First-principles data

TaWPd6 [Cmmm, #65]
functional: r2SCAN meta-GGA
density: 13.91 g/cm³
mean distance to the nearest neighbour: 2.724 Å
lattice constant a: 5.474 Å
lattice constant b: 7.990 Å
lattice constant c: 5.475 Å
mean distance from Ta to its 12 nearest neighbours: 2.771 Å

NaCaLuH6 [P-6, #174], under biaxial strain of -1.5% in the (0001) plane, other dimensions fixed
functional: r2SCAN meta-GGA
energy relative to the unstrained cell: 1.946 meV/atom
mean in-plane stress, positive in tension: -1.994 GPa

IrGaGe [F-43m], on the lattice of CoGaGe
functional: vdW-DF3-opt2
remark: without LO-TO splitting
highest zone-center phonon frequency: 240 cm⁻¹

CuRuCo4Ni4 [P2/m]
functional: DFT (PBEsol)
density of states within about 0.4 eV of the Fermi level: 1.214 states/eV per atom
spin polarisation near the Fermi level: -41.63 %
shear modulus (Hill average): 109.4 GPa
Young's modulus (Hill average): 284.2 GPa
highest zone-centre vibration of the computed cell: 321.4 cm⁻¹
largest spin moment on one atom: 1.676 μB

Au4SnSiBi4 [Pm, #6]
functional: DFT (PBEsol)
longitudinal speed of sound in a polycrystal: 2.626 km/s
transverse speed of sound in a polycrystal: 1.005 km/s
elastic Debye temperature: 115.9 K

Ge3Si6C [Cm, #8], uniaxial strain ∥ [001]: +3%
functional: HISS
volume: 18.9 Å³ per atom

MgPb4S5 [R-3m, #166]
functional: r²SCAN+rVV10
formation energy: -0.89 eV per atom

LiBaP [P4/nmm]
functional: SevenNet-l3i5 (machine-learned potential)
lowest optical phonon at the zone centre (negative if imaginary): 67.49 cm⁻¹

Zn8S6TeSe [Pm, #6]
functional: DFT (PBEsol)
mean electron effective mass: 0.15 electron masses

LaBr2Cl [Cmcm]
functional: r2SCAN meta-GGA
computed band gap: 3.73 eV

PdNi3Si4 [Amm2]
functional: r2SCAN meta-GGA
longest distance from Si to its first shell of neighbours: 2.896 Å

BaAgGaSn2 [I4mm]
functional: r2SCAN meta-GGA
volume: 26.6 Å³ per atom

laitakarite (Bi4Se2S)
functional: r²SCAN+D3(BJ)
lattice constant a: 4.226 Å
lattice constant c: 40.65 Å
density: 8.130 g/cm³
mean distance to the nearest neighbour: 2.927 Å
shortest distance from Bi to its first shell of neighbours: 2.876 Å
longest distance from Bi to its first shell of neighbours: 2.997 Å
experimental value: a = 4.225, c = 39.93 Å (laitakarite), density 8.28 g/cm³ (laitakarite)

AgMnO2 [C2/m, #12], (100)-plane biaxial strain: -1%
functional: PET-OMat-S (machine-learned potential)
remark: not the ground state; without LO-TO splitting
highest zone-center phonon frequency: 603 cm⁻¹

Cu2YBiO6 [R3, #146]
functional: DFT (PBEsol)
formation energy: -1.45 eV per atom

L12 PdCu3 [Pm-3m, #221]
functional: rSCAN
density of states within about 0.2 eV of the Fermi level: 0.363 states/eV per atom
mean Fermi velocity: 7.308 10⁵ m/s

Y3Au2Ga [P4/mmm]
functional: BLYP
volume: 24.4 Å³ per atom

AlPSe4 [I-4]
functional: DFT (PBEsol)
hole mass (harmonic mean over directions): 0.685 m_e
shear modulus (Hill average): 13.96 GPa
Young's modulus (Hill average): 34.47 GPa
elastic constant C11: 38.81 GPa
elastic constant C12: 2.65 GPa

RbInW2O8 [P-3m1]
functional: r2SCAN meta-GGA
volume: 18.9 Å³ per atom
experimental value: volume 18.70 Å³/atom (diffraction)

HfTiMnRu [P4mm, #99]
functional: r2SCAN meta-GGA
formation energy: -0.44 eV per atom

Al3BN2P2 [P-4m2, #115]
functional: HSE06 hybrid DFT
remark: without LO-TO splitting
highest zone-center phonon frequency: 747 cm⁻¹

La3YS4 [Cmmm, #65]
functional: PET-OMAD-S (machine-learned potential)
formation energy: -2.07 eV per atom

GaAl2As3 [C2221, #20]
functional: evGW0@r²SCAN
computed band gap: 1.89 eV

Sr2RuRhSi2 [P-4m2, #115]
functional: DFT (PBEsol)
remark: without LO-TO splitting
highest zone-center phonon frequency: 364 cm⁻¹